{"formula": "inverse perovskite Ba3OPb", "sg": "Pm-3m", "xc": "r²SCAN+D3(BJ)", "mean atomic volume [Å³ per atom]": 32.6, "experiment": "volume = 32.54 Å³/atom (diffraction)"}
{"formula": "PtAs2", "sg": "Pa-3", "xc": "r²SCAN", "shear modulus (VRH average) [GPa]": 98.67, "aggregate Young's modulus Y (VRH) [GPa]": 243.8, "second-order elastic constant C11 [GPa]": 333.1, "second-order elastic constant C12 [GPa]": 64.04, "second-order elastic constant C44 [GPa]": 80.03}
{"formula": "MgO2Zn", "sg": "R3m", "case": "+2.4% biaxial strain in the (0001) plane", "xc": "PBE0@PBE", "theoretical minimum direct band gap [eV]": 4.094, "experiment": "MgO2Zn (alloy, P63mc): band gap = 4.5 eV (film)"}
{"formula": "O5Ta2", "sg": "Cmmm", "case": "-1.2% biaxial strain in the (010) plane", "xc": "PBEsol", "mean atomic volume [Å³ per atom]": 13.6, "experiment": "unstrained O5Ta2 (Pmmm): volume = 12.73 Å³/atom (diffraction)"}